beta-Mg2P2O7: theory against experiment

Volume: calculated: r²SCAN+rVV10 10.57 Å³/atom; r²SCAN 10.61 Å³/atom; PET-OMat-S (machine-learned potential) 11.02 Å³/atom; SCAN+rVV10 10.45 Å³/atom; LDA 10.52 Å³/atom; LAK 10.64 Å³/atom; PBEsol 10.68 Å³/atom; MACE-MPA-0+D3(BJ) (machine-learned potential) 10.73 Å³/atom; PBE 11.05 Å³/atom; optB88-vdW+U 10.77 Å³/atom; MACE-MPA-0 (machine-learned potential) 11 Å³/atom; PBE+D3(BJ) 10.95 Å³/atom; HSE06 10.7 Å³/atom; HISS 10.56 Å³/atom | measured: 10.69 Å³/atom (diffraction)